First-principles data

Crystal	Space group	System	Theory	Remark	Magnetic moment [μB/atom]	measured
CoFeC	P2/m, monoclinic	90° spin spiral	r2SCAN	-	0.00	-
Zn3Cu2Mn3	Immm, orthorhombic	-	LDA	-	1.21	-
Ruddlesden–Popper V2Sr3O7	-	pressure: 1.5 GPa	PBEsol	-	0.01	-
CuCoIrTi	Pmmm, orthorhombic	-	LDA	-	0.15	-
dicobalt boride (Co2B)	I4/mcm, tetragonal	-	PBEsol+SOC	-	0.59	saturation moment per atom 0.5222 μB (single crystal, easy-axis spontaneous magnetization from Arrott-Belov plots)
CuAg2F4	Cmce, orthorhombic	(001) plane strained biaxially by +0.5%	RS-DDH	-	0.14	-
NiFe2B2	P4/mbm, tetragonal	-	LDA	-	0.40	-
AuCeGe	P63mc, hexagonal	(11-20) plane strained biaxially by -0.8%	PBEsol	-	0.33	-
MnFe6	C2/m	+2% uniaxial strain along [010]	PBEsol	not the ground state; doubtful	0.46	-
MnRb2CsO4	I-42m, tetragonal	-	SCAN	-	0.25	-
Cu2RhCo4Ni	P4/mmm	on the lattice of Ir2RhCo4Ni	HLE17	-	1.05	-
VZrSi2O7	C2, monoclinic	alternating spin-up and spin-down (001) planes	PBEsol	-	0.00	-